First-principles data

compound	space group	case	method	result	lab value
CuAl3	P4/mmm	-	GGA-PBEsol	lattice constant a 2.791 Å; lattice constant c 7.546 Å; density 4.083 g/cm³; mean distance to the nearest neighbour 2.640 Å	-
GaAl₂	P3̄m1	+1.2% biaxial strain in the (0001) plane	GGA-PBEsol	lattice constant a 2.898 Å; density 4.080 g/cm³; mean distance to the nearest neighbour 2.838 Å	-
cubic SrMoO3	Pm-3m	-	GGA-PBEsol	lattice constant a 3.950 Å; density 6.241 g/cm³; mean distance to the nearest neighbour 2.138 Å	a = 3.975 Å (cubic perovskite, ceramic, 300 K, powder X-ray diffraction), density = 6.127 g/cm³ (cubic perovskite, theoretical density)
Co₃Pt₂Ni₃	P4̄m2	-	LDA	lattice constant a 3.570 Å; lattice constant c 7.125 Å; density 13.59 g/cm³; mean distance to the nearest neighbour 2.516 Å; shortest distance from Co to its first shell of neighbours 2.513 Å; longest distance from Co to its first shell of neighbours 2.530 Å	-